Crystal	Space group	System	Functional	Remark	Work function Φ [eV]	experiment
NiAs-type VP	P63/mmc	(11-20) surface, 12.4 Å film	rev-vdW-DF2	-	4.69	-
NbW2S6	Cm	sheet, 1 layer	DFT-LDA	-	6.04	-
tetragonal iron selenide	P4/nmm	ultrathin sheet, 3-layer slab	RPBE	doubtful	4.25	FeSe (P4/nmm): work function = 5.05 eV (on the (001) face, by laser photoemission, on a cleaved crystal)
InAuPdSn	P3m1	(11-20) surface, 6.3 Å film	DFT (PBE)	-	4.37	-
gold	-	(311)-cut slab, thickness ≈ 9 Å, Pt substituted for the outermost Au	DFT (PBEsol)	-	5.50	-
YVRu2	P4/mmm	(110) surface, 4.4 Å film	DFT (PBEsol)	-	3.69	-
Li4Mg	C2/m	(100) surface, 6.8 Å film	DFT (PBEsol)	-	3.07	-
Fe2PtPd	Pmmm	(110) surface, 6.5 Å film	DFT (PBEsol)	-	5.02	-
(11-20) hexagonal chromium nitride surface	P-6m2	9.4 Å thick film	r²SCAN+rVV10	-	4.69	-
GeSi2C2Sn	Imm2	(100) surface, 7.8 Å film	DFT (PBEsol)	-	4.62	-
TiMoN2	P-3m1	(10-10) surface, 5.0 Å film	vdW-DF-cx	-	4.18	-
(0001) hexagonal Ti3Se4 surface	P63/m	8.9 Å thick film	DFT (PBE)	-	4.48	-